{"compound": "MgZnSe2", "space_group": "P3m1", "method": "MACE-MPA-0 (machine-learned potential)", "remark": "without LO-TO splitting", "top zone-centre optical mode [cm⁻¹]": 272}
{"compound": "WS2", "system": "sheet", "method": "HSE06@PBE", "E_vac − E_CBM [eV]": 3.59}
{"compound": "BaSrZrPbO6", "space_group": "Pmmm", "method": "DFT (PBEsol)", "E_form [eV per atom]": -2.57}
{"compound": "hexagonal Mn₂Se₃O₉", "space_group": "P6₃/m", "method": "PBE+U", "E_form [eV per atom]": -1.48}
{"compound": "rhombohedral YSc₂Al₂N₅", "space_group": "R3m", "system": "-1% biaxial strain parallel to (0001)", "method": "DFT (PBEsol)", "cell volume per atom [A^3/atom]": 10.5}
{"compound": "hexagonal HfWN₂", "space_group": "P-6", "system": "+0.75% biaxial strain parallel to (0001)", "method": "DFT (PBE)", "calculated bandgap [eV]": 0.00}
{"compound": "Sr2InNbN4", "space_group": "C2/m", "method": "DFT (PBEsol)", "calculated bandgap [eV]": 0.42}
{"compound": "tetragonal Hf₂TaTiO₈", "space_group": "P-4m2", "method": "DFT (PBE)", "ρ [g/cc]": 9.067, "mean nearest-neighbor separation [Å]": 2.032, "length of lattice vector a [Å]": 3.555, "c-axis length [Å]": 10.34, "mean Ta-site bond distance (CN = 4) [Å]": 2.012}
{"compound": "orthorhombic ZrTiN₂I₂", "space_group": "Pmm2", "method": "PET-OMAD-S+D3(BJ) (machine-learned potential)", "cell volume per atom [A^3/atom]": 20.7}
{"compound": "cubic CsSnBr3", "space_group": "Pm-3m", "method": "PBEsol+D3(BJ)", "remark": "doubtful: the gap is so narrow that the bands may be crossed or inverted", "calculated minimum direct band gap [eV]": 0.026}
{"compound": "diamond cubic Si", "space_group": "Fd-3m", "method": "CHGNet 0.3.0 (machine-learned potential)", "remark": "without LO-TO splitting", "top zone-centre optical mode [cm⁻¹]": 382, "measured": "highest zone-centre phonon = 520 cm⁻¹ (diamond cubic, single crystal, micro-Raman)"}
{"compound": "FeNi3", "space_group": "Cmmm", "method": "revTPSS", "remark": "doubtful: it includes the strain energy of another functional's geometry", "E_form [eV per atom]": -0.04}
{"compound": "wurtzite AlN", "space_group": "P63mc", "system": "-1.6% uniaxial strain along [0001]", "method": "DFT (PBE)", "CBM effective mass [mₑ]": 0.29}
{"compound": "orthorhombic MgHg₂ZnTe₄", "space_group": "Pmm2", "method": "DFT (PBE)", "CBM effective mass [mₑ]": 0.04}
{"compound": "Ga3B3N5As", "space_group": "P3m1", "system": "-0.8% biaxial strain in the (0001) plane", "method": "DFT (PBEsol)", "calculated bandgap [eV]": 0.00}
{"compound": "Mg3ZnO4", "space_group": "Pm-3m", "method": "DFT-LDA", "G_Hill [GPa]": 119.9, "VRH-averaged elastic modulus E [GPa]": 295.0, "relative energy E_rel (reference: R-3m structure) [meV atom⁻¹]": -4.63, "ν_H": 0.230, "aggregate compressional wave velocity V_P [km s⁻¹]": 8.616}
{"compound": "trigonal WMoSeSTe₂", "space_group": "P3m1", "method": "HSE06 hybrid DFT", "calculated bandgap [eV]": 0.97}
{"compound": "monoclinic In₃GaP₂As₂", "space_group": "Cm", "system": "+4.5% biaxial strain in (001), no Poisson relaxation", "method": "DFT (PBEsol)", "mean nearest-neighbor separation [Å]": 2.545, "distance from phosphorus to the closest atom in its first coordination shell [Å]": 2.422, "distance from phosphorus to the furthest atom in its first coordination sphere [Å]": 2.649}
{"compound": "tetragonal Ca₃Hf₃Cd₂C₂", "space_group": "P-4m2", "system": "-3% biaxial strain parallel to (001)", "method": "r2SCAN meta-GGA", "average in-plane stress (tensile positive) [GPa]": -5.384}
{"compound": "orthorhombic TaCr₂CN₂", "space_group": "Amm2", "method": "MACE-MPA-0 (machine-learned potential)", "E_form [eV per atom]": -0.43}
{"compound": "tetragonal IrNiGeSi", "space_group": "P4mm", "method": "rSCAN", "remark": "doubtful: it includes the strain energy of another functional's geometry", "E_form [eV per atom]": -0.30}
{"compound": "hexagonal Eu₂Co₁₂Si₇", "space_group": "P-6", "method": "PBE+U", "E_form [eV per atom]": -0.43}
{"compound": "ScSbSe2Te", "space_group": "R3m", "system": "+2.25% uniaxial strain along [1-100], other dimensions held", "method": "WC", "calculated minimum direct band gap [eV]": 0.590}
{"compound": "Hg6SeS2Te3", "space_group": "P31m", "system": "-1.5% biaxial strain in the (10-10) plane", "method": "Stillinger-Weber (force field)", "total energy per atom referenced to zero strain [meV atom⁻¹]": 2.936, "average in-plane stress (tensile positive) [GPa]": -1.069}